We ran HSE06 on MgCd2HgTe4 in P-42m and found that its theoretical smallest direct gap is 1.423 eV. We ran r2SCAN+D4 on Cd5S3SeTe2Zn in Cm, No. 8 (biaxial ε_∥ = -3%, (010) plane) and found that its volume per atom is 26.9 Å3/atom. When BrCl3CsOTa in P1, No. 1 is calculated with PET-OMAD-S (machine-learned potential), the volume per atom is 28.5 Å3/atom. We ran r2SCAN+D3(BJ) on InLaO3 in R-3c, No. 167 and found that its volume per atom is 13.9 Å3/atom. Experiment gives InLaO3 (Pnma) a volume of 13.97 Å³/atom (295 K, diffraction).